Simulation summary

HSE06@PBE predicts that Sn7PbO8 [Cm, monoclinic] has a theoretical direct gap Eg,dir of 2.077 eV.

HSE06 predicts that SrTiO3 [Pm-3m, cubic] (same cell size and shape as SrHfO3) has a theoretical direct gap Eg,dir of 3.260 eV. In the lab, unstrained SrTiO3 (perovskite, Pm-3m) shows a smallest direct gap of 3.75 eV (ellipsometry).